Calculated properties

- alpha-quartz germanium(IV) oxide, (0001) facet, d_slab = 9.5 Å: DFT (LDA) ionization potential (IP) 8.54 eV
- trigonal Hg₂SeTe (#156), (112̄0) facet, d_slab = 6.6 Å: RPBE+D3(BJ) ionization potential (IP) 5.12 eV
- monoclinic gallium orthoniobate (#12), (001) facet, d_slab = 6.3 Å: DFT-PBEsol ionization potential (IP) 6.95 eV
- 1T-hafnium(IV) selenide, two-dimensional crystal, 5-layer-thick film: HSE06@PBE ionization potential (IP) 5.86 eV
- rhombohedral In₄AlN₂Sb₃ (#160), (112̄0) facet, d_slab = 8.3 Å: r²SCAN+D3(BJ)-ATM ionization potential (IP) 4.65 eV
- rhombohedral InCu₃O₂ (#166), (0001) facet, d_slab = 6.5 Å: DFT-PBEsol ionization potential (IP) 4.78 eV
- quartz (silicon(IV) oxide) (#152), (0001) facet, d_slab = 5.5 Å: DFT-PBE ionization potential (IP) 8.29 eV; vs measured: SiO2 (amorphous): ionisation energy 9.4 eV
- orthorhombic Ge₂SeTe (#26), two-dimensional crystal, 2-layer-thick film: optB88-vdW (remark: doubtful: the cells may differ in a second way, such as a distortion that only some of them made, so their differences needn't come from the stated change) ionization potential (IP) 4.36 eV
- trigonal GaAlAsSb (#156), (112̄0) facet, d_slab = 8.4 Å: DFT-PBE ionization potential (IP) 5.02 eV
- ScGeBiTe₄, two-dimensional crystal: DFT-r2SCAN (remark: doubtful) ionization potential (IP) 6.02 eV
- hexagonal lanthanum sesquioxide (#164), (112̄0) facet, d_slab = 9.8 Å: DFT-r2SCAN ionization potential (IP) 4.01 eV
- Mg3ZnCd2Te6 (Cm), (010) surface, 6.8 Å film: PBEsol+D3 ionization potential (IP) 5.38 eV
- orthorhombic diantimony triselenide (#62), two-dimensional crystal, 1L: HSE06@PBE ionization potential (IP) 5.48 eV; vs measured: Sb2Se3 (orthorhombic, Pbnm setting, Pnma): ionisation energy 5.13 eV ((100) face, XPS valence band edge and secondary electron cut-off)
- orthorhombic CdAs (#61), (001) facet, d_slab = 12.2 Å: DFT-PBE ionization potential (IP) 4.49 eV
- trigonal MgZnO₂ (#156), (112̄0) facet, d_slab = 6.6 Å: DFT-PBE ionization potential (IP) 5.81 eV
- Sr3P4 (Fdd2), (010) surface, 12.9 Å film: DFT-r2SCAN ionization potential (IP) 3.33 eV
- SnO2 (P3221), (0001) surface, 10.6 Å film: optB88-vdW ionization potential (IP) 7.02 eV; vs measured: SnO2 (P42/mnm): ionisation energy 7.9 eV
- orthorhombic Ge₂N₂O (#36), (010) facet, d_slab = 5.8 Å: HSE06@PBE ionization potential (IP) 7.27 eV
- Ga3P2As (I-4m2), (100) surface, 5.8 Å film: DFT (LDA) ionization potential (IP) 5.35 eV
- trigonal Ge₃C (#156), (112̄0) facet, d_slab = 7.2 Å: DFT (LDA) ionization potential (IP) 4.88 eV
- rhombohedral NaKCl₂ (#166), (112̄0) facet, d_slab = 10.6 Å: DFT (LDA) ionization potential (IP) 6.16 eV
- indium mononitride, film with its surfaces parallel to the (110) planes, thickness ≈ 11 Å, Ga substituted for the outermost In: HSE06@PBE ionization potential (IP) 6.28 eV
- monoclinic Ca₂VN₃ (#15), (001) facet, d_slab = 5.7 Å: DFT-PBEsol ionization potential (IP) 4.33 eV
- rhombohedral Ga₃Al₂P₂As₃ (#160), (112̄0) facet, d_slab = 4.0 Å: PBE+D3 ionization potential (IP) 5.61 eV
- wurtzite GaAs (P63mc), (11-20) surface, 4.1 Å film: DFT-PBE ionization potential (IP) 5.50 eV; vs measured: GaAs (F-43m): ionisation energy 5.5 eV (photoemission threshold)
- trigonal SrCd₂As₂ (#164), (101̄1) facet, d_slab = 6.8 Å: DFT-PBE ionization potential (IP) 3.84 eV
- trigonal CdZn₂O₃ (#156), (112̄0) facet, d_slab = 10.1 Å: DFT-PBE ionization potential (IP) 5.74 eV
- sinoite (disilicon dinitride oxide), (010) facet, d_slab = 8.3 Å: PBE0@PBE ionization potential (IP) 7.87 eV
- ferroelectric lithium metatantalate (#161), (112̄0) facet, d_slab = 7.8 Å: vdW-DF ionization potential (IP) 7.07 eV
- Ruddlesden-Popper Ba2SnO4 (I4/mmm), (001) surface, 19.9 Å film: DFT-PBE ionization potential (IP) 3.29 eV
- 2H-stannic sulfide (#164), two-dimensional crystal, 1L: PBE+D3 ionization potential (IP) 6.75 eV; vs measured: SnS2 (P-3m1): ionisation energy 6.44 eV (single crystal, 300 K, slight surface contamination, possible band bending, XPS)
- Sn₂SiGeSe₈, two-dimensional crystal: PBEsol+D3(BJ) ionization potential (IP) 5.65 eV